Calculated properties

compound  symmetry  system  theory  remark  result  experiment
MnSi2  Fm-3m  -  MACE-MPA-0 (machine-learned potential)  -  lowest q = 0 optical phonon frequency ν_opt (minus sign if imaginary) 164.5 cm⁻¹  -
Mg₂PtRhCu₄  I4/mmm  -  HSEsol  -  cell volume per atom 13.2 Å³ per atom  -
Ge₃SSeTe₄  P3m1  using the Hf₃SSeTe₄ cell parameters  BEEF-vdW  -  DOS near EF (about ±0.2 eV) 0.633 states/eV per atom  -
SrCuGe  P6₃/mmc  -  DFT-PBEsol  -  lowest q = 0 optical phonon frequency ν_opt (minus sign if imaginary) 68.89 cm⁻¹  -
Y₂ZnGa  Amm2  -  DFT-PBEsol  -  DOS near EF (about ±0.2 eV) 1.024 states/eV per atom; average Fermi velocity 2.540 10⁵ m/s; polarization-averaged intraband plasma energy 3.035 eV; direction-averaged ρλ 18.27 10⁻¹⁶ Ω m²  -
Zr₂CoSi₂  Immm  using the Zr₂PdSi₂ cell parameters  DFT-PBEsol  -  DOS near EF (about ±0.2 eV) 0.725 states/eV per atom  -
BaAuGaGe2  I-4m2  -  optPBE-vdW  -  cell volume per atom 23.8 Å³ per atom  -
Cs₃SeO₄F  P4̄3m  using the Cs₃TeO₄F cell parameters  DFT-HSE06  -  lowest q = 0 optical phonon frequency ν_opt (minus sign if imaginary) 36.84 cm⁻¹  -
NaAlSe₂  C2  +2.4% [010] uniaxial strain  RS-DDH  -  calculated smallest valence-to-conduction band gap at the same k-point 5.087 eV  -
AuCdAlTe₃  Cm  -  HISS  doubtful  hole effective mass (harmonic mean over directions) 0.226 m0  -
Al2Ni3As  R-3m  -  optB88-vdW  doubtful: the average over energy may be far from the value at the Fermi level itself, and can even change the other way  DOS near EF (about ±0.2 eV) 0.440 states/eV per atom  -
ZrS3  P21/m  -2.4% biaxial strain in the (001) plane  r2SCAN+D3(BJ)  -  cell parameter a 5.011 Å; lattice constant b 3.546 Å; unit-cell edge length c 9.105 Å; crystal density 3.877 g/cm3; mean distance to the closest neighbouring atom 2.327 Å; distance from zirconium to the closest atom in its first coordination shell 2.591 Å  ZrS3 (P21/m): a = 5.134, b = 3.636, c = 9.003 Å (powder XRD, on the paper's own axes); unstrained ZrS3 (monoclinic, P21/m): density 3.66 g/cm³ (298 K)